Formula & Space group & Case & Method & Remark & Net moment [μB per atom] & expt. \\
\hline
Mn2Fe2PtNi3 & Amm2 & - & GGA-PBEsol & - & 1.74 & - \\
hexagonal CrN & No. 194 & same cell size and shape as MoN & r2SCAN meta-GGA & - & 1.50 & - \\
orthorhombic CaFeZn & No. 26 & - & GGA-PBE & - & 0.00 & - \\
Cu3Co2Ni & P4/mmm & - & WC & - & 0.62 & - \\
hexagonal Ni & No. 191 & - & r2SCAN meta-GGA & - & 0.70 & Ni (Fm-3m): saturation moment per atom 0.6043 μB \\
orthorhombic BaSrRu$_{2}$O$_{6}$ & No. 38 & +3% [100] uniaxial strain, lateral dimensions fixed & GGA-PBE & - & 0.00 & - \\
MnFeBr$_{4}$ & - & 2D sheet, in-plane uniaxial ε = +4%, ⊥ shortest lattice translation & GGA-PBE & - & 1.50 & - \\
cubic Mn$_{3}$GeC & No. 221 & - & GGA-PBEsol & - & 0.59 & - \\
monoclinic RuCo$_{2}$Cu & No. 8 & (100)-plane biaxial strain: -3% & GGA-PBEsol & - & 0.83 & - \\
Fe2Pt3Pd3 & P4mm & -1.5% biaxial strain in the (001) plane & GGA-PBE & - & 1.09 & - \\
tetragonal FeGa$_{2}$Te$_{4}$ & No. 111 & (001)-plane biaxial strain: +3% & GGA-PBE & not the ground state & 0.55 & - \\
orthorhombic Ta$_{3}$Mn$_{3}$Sb$_{2}$ & No. 25 & - & r2SCAN meta-GGA & - & 0.95 & - \\
LiFeAs2O7 & C2 & on the lattice of LiAlAs2O7 & GGA-PBEsol & - & 0.45 & - \\
NbTi3O8 & C2/m & -1.2% uniaxial strain along [100] & revPBE & doubtful: the run may have ended in a false, metastable or unconverged electronic or spin state & 0.00 & - \\
L10 FePt & P4/mmm & +1.5% biaxial strain in the (001) plane, other dimensions held & DFT-LDA & - & 1.57 & unstrained FePt (P4/mmm): net moment 1.7 μB/atom \\
rhombohedral YBi$_{3}$Cr$_{4}$O$_{14}$ & No. 166 & - & r2SCAN meta-GGA & - & 0.36 & - \\
monoclinic Li$_{3}$Ti$_{2}$VO$_{6}$ & No. 12 & - & r2SCAN meta-GGA & - & 0.00 & - \\
Hf2Ti2VN5 & Imm2 & - & GGA-PBEsol & - & 0.03 & - \\
FeNbO4 & Cmmm & spins alternating (110) planes & DFT-LDA & - & 0.00 & - \\
Fe6SnGe2Si3 & P3m1 & - & r²SCAN+rVV10 & - & 0.91 & - \\
L12 Fe$_{3}$Ga & - & ↑↓↑↓ spin stacking of (111) planes & GGA-PBE & - & 0.00 & - \\
tetragonal Fe$_{9}$Pt$_{2}$Ni & No. 123 & - & r2SCAN meta-GGA & - & 2.31 & - \\
hematite (Fe$_{2}$O$_{3}$) & - & (0001)-plane biaxial strain: +4.5% & LDA+U & - & 0.00 & unstrained Fe2O3 (α (hematite), R-3c): saturation moment per atom 0.002 μB (in a saturating field, along perpendicular to [111], weak ferromagnetic moment of canted antiferromagnet) \\
orthorhombic FePb$_{2}$ & No. 58 & same cell size and shape as FeSb$_{2}$ & GGA-PBE & - & 0.49 & - \\
tetragonal TiVO$_{4}$ & No. 119 & - & PW91 & - & 0.16 & - \\
β-Co & - & ↑↓↑↓ spin stacking of (001) planes & GGA-PBEsol & - & 0.00 & Co (close-packed cubic, Fm-3m): saturation moment per atom 1.7 μB \\
cubic PdNi & No. 221 & - & GGA-PBEsol & - & 0.51 & - \\
rhombohedral TiV$_{2}$Ni$_{9}$ & No. 166 & - & GGA-PBE & - & 0.04 & - \\
rhombohedral SrFe$_{2}$HfO$_{6}$ & No. 155 & - & GGA-PBE & - & 0.61 & - \\
sarcopside-type Ni$_{3}$P$_{2}$O$_{8}$ & - & - & PBE+U & - & 0.00 & - \\
double perovskite Ba2CoMoO6 & - & pressure: 4.5 GPa & LAK & - & 0.30 & - \\
monoclinic CdNi$_{4}$O$_{7}$ & No. 15 & - & r2SCAN meta-GGA & - & 0.00 & - \\